Computed values

Formula & Symmetry & System & Theory & Remark & Result & observed \\
\hline
CaCu2O3 & Pmmn & - & HISS & - & calculated band gap 0.00 eV & - \\
InGaAl2N4 & P-42m & +2% biaxial strain in the (001) plane & PBEsol+D3(BJ) & - & volume 11.9 Å³/atom & - \\
ordered CdS0.25Se0.75 & I-42m, no. 121 & - & PBEsol & doubtful & static dielectric constant 11.2 & - \\
SrRhSi & P4/nmm, no. 129 & - & PET-OMat-S (machine-learned potential) & without LO-TO splitting & highest zone-center phonon 349 cm-1 & - \\
ordered Mg0.2Hg0.4Zn0.4S & I-4m2, no. 119 & - & HSE06 & - & formation energy -0.79 eV/atom & - \\
C15b MgCu4Sn & - & - & SCAN+rVV10 & - & density of states within about 0.2 eV of the Fermi level 0.138 states/eV per atom & - \\
IrCuMg4 & P4/mmm, no. 123 & - & PET-OMAD-S (machine-learned potential) & - & formation energy 0.01 eV/atom & - \\
Ca2AlTaO6 & Fm-3m, no. 225 & - & GW (G0W0@r2SCAN) & - & calculated band gap 5.78 eV & - \\
Zr3NbPd8 & C2/m, no. 12 & - & HSE06 & - & calculated band gap 0.00 eV & - \\
CdHg2In3Sb3O3 & Cm, no. 8 & - & HSE06 & doubtful & hole mass (harmonic mean over directions) 0.305 m_e & - \\
w-AlN & - & -3.6% biaxial strain in the (10-10) plane & PBEsol & - & energy relative to the unstrained cell 34.64 meV/atom; mean in-plane stress, positive in tension -14.90 GPa & - \\
Au4ZnGe2 & P4/mmm & - & HSE06 & - & calculated band gap 0.00 eV & - \\
Nb2Ni3Co & R-3m, no. 166 & at 2.5 GPa & PBEsol & - & density of states within about 0.2 eV of the Fermi level 1.533 states/eV per atom & - \\
A15 Cr3Pt & - & - & LDA & - & volume 12.0 Å³/atom & volume = 13.08 Å³/atom (diffraction) \\
NaMgAsO4 & I-4, no. 82 & at 20 GPa & PBEsol & - & static dielectric constant 5.5 & - \\
tetragonal LiYO2 & I41/amd, no. 141 & - & r²SCAN & - & lowest optical phonon at the zone centre (negative if imaginary) -56.08 cm⁻¹ & - \\
Nb4TaMo & P-3m1, no. 164 & - & PBEsol & - & resistivity at 300 K 16.6 μΩ cm & - \\
TaVW2 & P2/m, no. 10 & - & r²SCAN & - & density 15.83 g/cm³; mean distance to the nearest neighbour 2.703 Å; lattice constant a 2.770 Å; lattice constant b 4.419 Å; lattice constant c 5.211 Å; β of the conventional cell 99.67 ° & - \\
InAl4P4As & R3m & - & GFN1-xTB (tight binding) & without LO-TO splitting & highest zone-center phonon 417 cm-1 & - \\
Ti2GaB6 & R-3m, no. 166 & - & LDA & - & density of states within about 0.2 eV of the Fermi level 0.203 states/eV per atom & - \\
CoGeN2 & P63/mmc, no. 194 & - & LDA & - & lowest optical phonon at the zone centre (negative if imaginary) 71.47 cm⁻¹ & - \\
K2AuBi & Cmcm, no. 63 & - & AM05 & - & formation energy -0.37 eV/atom & - \\
HfTi2Pt4P4 & I-42m, no. 121 & - & PET-MAD-S 1.6 (machine-learned potential) & without LO-TO splitting & highest zone-center phonon 345 cm-1 & - \\
WMo8 & I4/mmm, no. 139 & +3.6% biaxial strain in the (100) plane, other dimensions held & PBEsol & without LO-TO splitting & highest zone-center phonon 239 cm-1 & - \\
Mg2CuPt3Zn6 & Imm2, no. 44 & - & r2SCAN+SOC & - & formation energy -0.42 eV/atom & - \\
BaFeRhP2 & I-4m2 & - & PET-OMat-S (machine-learned potential) & - & lowest optical phonon at the zone centre (negative if imaginary) 82.17 cm⁻¹ & - \\
MgPb2SnS4 & P2/m, no. 10 & +1.2% uniaxial strain along [100] & r²SCAN & without LO-TO splitting & highest zone-center phonon 248 cm-1 & - \\
Mg2ScAg & F-43m, no. 216 & - & PBEsol & - & resistivity at 300 K 19.9 μΩ cm & - \\
ZnAlAsS & R3m, no. 160 & +3% biaxial strain in the (10-10) plane, other dimensions held & r²SCAN & - & mean distance to the nearest neighbour 2.397 Å; shortest distance from Al to its first shell of neighbours 2.352 Å; longest distance from Al to its first shell of neighbours 2.461 Å & - \\
TaMo5 & Cmmm & at 15 GPa & OFR2 & - & density of states within about 0.2 eV of the Fermi level 0.485 states/eV per atom & - \\
ordered Mg0.25Zn0.25Cd0.5Te & Cm, no. 8 & - & PBEsol & - & volume 32.3 Å³/atom & - \\
Rh2PdAl3 & P4/mmm, no. 123 & - & PBEsol & - & lowest optical phonon at the zone centre (negative if imaginary) 94.04 cm⁻¹; resistivity from phonons at 300 K (in the basal plane) 13.16 μΩ cm; resistivity from phonons at 300 K (along c) 6.673 μΩ cm; electron-phonon coupling constant λ 0.298; electrons' mean free path at 300 K 21.00 nm & - \\